Calculations on CuBiS2 (Pnma) with r²SCAN yield a lowest ω_opt(Γ) (< 0 if imaginary) of 26.52 cm-1, a directionally averaged lattice thermal conductivity κ_L at 300 K of 2.836 W m-1 K-1 and a Tr(κ_L)/3 at 300 K with zero isotopic mass variance of 2.840 W m-1 K-1. As measured, CuBiS2 (Pnma) has a thermal conductivity of 0.5 W/(m K) (300 K).
Calculations on chalcopyrite AgInSe₂ with r²SCAN yield a lowest ω_opt(Γ) (< 0 if imaginary) of 24.25 cm-1, a directionally averaged lattice thermal conductivity κ_L at 300 K of 1.041 W m-1 K-1, an in-plane (⊥ c) lattice thermal conductivity at 300 K of 1.042 W m-1 K-1, a c-axis lattice thermal conductivity at 300 K of 1.039 W m-1 K-1 and a Tr(κ_L)/3 at 300 K with zero isotopic mass variance of 1.044 W m-1 K-1. As measured, it has a thermal conductivity of 3 W/(m K) (298 K), a thermal conductivity of 0.99 W/(m K) (polycrystal, 300 K) and a thermal conductivity of 3 W/(m K) (chalcopyrite, 300 K).
Calculations on Mg2ScPd2 (C2/m) (+0.8% uniaxial strain along [001]) with PBEsol yield a lowest ω_opt(Γ) (< 0 if imaginary) of 83.60 cm-1.
Calculations on Li₂Al (Cmmm, #65) with r²SCAN yield a lowest ω_opt(Γ) (< 0 if imaginary) of 106.2 cm-1.
With PBEsol, we obtain for Fe3Se4 (Fd-3m) (remark: not the ground state) a lowest ω_opt(Γ) (< 0 if imaginary) of -70.36 cm-1.
Calculations on Pb3MgSe2Te2 (R3m) (+1% biaxial strain in the (10-10) plane) with r²SCAN yield a lowest ω_opt(Γ) (< 0 if imaginary) of 32.82 cm-1.
With HISS, we obtain for MgLa₂SnO₆ (R3̄, #148) a lowest ω_opt(Γ) (< 0 if imaginary) of -39.03 cm-1.
With r²SCAN, we obtain for Ba2CdB2O6 (C2/m) (+3% uniaxial strain along [010], other dimensions held) a lowest ω_opt(Γ) (< 0 if imaginary) of 73.33 cm-1, an orientationally averaged electronic relative permittivity ε_r,∞ of 3.345 and a polarization-averaged long-wavelength refractive index of 1.829.
With r²SCAN, we obtain for L12 Pd3Sn (Pm-3m) (+2.4% biaxial strain in the (001) plane) a lowest ω_opt(Γ) (< 0 if imaginary) of 85.28 cm-1.
Calculations on CaMgO₂ (Pmmn, #59) (+2.4% biaxial strain parallel to (001)) with r2SCAN+D3(BJ)-ATM yield a lowest ω_opt(Γ) (< 0 if imaginary) of -82.07 cm-1, an orientationally averaged electronic relative permittivity ε_r,∞ of 3.379 and a polarization-averaged long-wavelength refractive index of 1.838.
With HSE06, we obtain for TiCu₂Sb (P4/mmm, #123) a lowest ω_opt(Γ) (< 0 if imaginary) of 99.42 cm-1.
Calculations on AgZnSbO₄ (I4̄, #82) with MACE-MPA-0 (machine-learned potential) yield a lowest ω_opt(Γ) (< 0 if imaginary) of 50.86 cm-1.
With PBEsol, we obtain for Cd2Zn2S3Te (P3m1) (on the lattice of Mg2Zn2S3Te) a lowest ω_opt(Γ) (< 0 if imaginary) of 20.10 cm-1.
With PET-OMat-S (machine-learned potential), we obtain for Al₅N₂As₃ (R3m, #160) a lowest ω_opt(Γ) (< 0 if imaginary) of 55.04 cm-1.
With PET-OMat-S (machine-learned potential), we obtain for A15 Mo₃Ir (-1% uniaxial deformation along [111]) a lowest ω_opt(Γ) (< 0 if imaginary) of 93.39 cm-1.
Calculations on WAu₃ (Pmmm, #47) (fixed WPt₃ cell) with r²SCAN yield a lowest ω_opt(Γ) (< 0 if imaginary) of 62.78 cm-1.
With r²SCAN, we obtain for TaIrPtNi (I4̄m2, #119) a lowest ω_opt(Γ) (< 0 if imaginary) of 115.9 cm-1.
Calculations on Ga₈NP₇ (P4̄m2, #115) with r²SCAN yield a lowest ω_opt(Γ) (< 0 if imaginary) of 98.70 cm-1, a directionally averaged lattice thermal conductivity κ_L at 300 K of 59.99 W m-1 K-1, an in-plane (⊥ c) lattice thermal conductivity at 300 K of 59.29 W m-1 K-1, a c-axis lattice thermal conductivity at 300 K of 61.40 W m-1 K-1 and a Tr(κ_L)/3 at 300 K with zero isotopic mass variance of 63.03 W m-1 K-1.
With r²SCAN, we obtain for Nb3Rh (Pm-3n) (+0.5% uniaxial strain along [110]) a lowest ω_opt(Γ) (< 0 if imaginary) of 108.5 cm-1.
With rVV10, we obtain for BiSF (P3m1, #156) a lowest ω_opt(Γ) (< 0 if imaginary) of 120.9 cm-1.
With PET-MAD-S 1.6 (machine-learned potential), we obtain for KCaAs (P4/nmm, #129) a lowest ω_opt(Γ) (< 0 if imaginary) of 51.84 cm-1.
With PET-MAD-S 1.6 (machine-learned potential), we obtain for Mg₂Cd₂ZnTe₅ (Imm2, #44) a lowest ω_opt(Γ) (< 0 if imaginary) of 29.89 cm-1, a directionally averaged lattice thermal conductivity κ_L at 300 K of 5.298 W m-1 K-1 and a Tr(κ_L)/3 at 300 K with zero isotopic mass variance of 5.426 W m-1 K-1.
With PBEsol, we obtain for Mg2Hg4Se5S (Cm) (+0.75% biaxial strain in the (100) plane) a lowest ω_opt(Γ) (< 0 if imaginary) of 23.53 cm-1.
Calculations on Rb₂AuBr (Cmcm, #63) with r²SCAN yield a lowest ω_opt(Γ) (< 0 if imaginary) of 20.11 cm-1.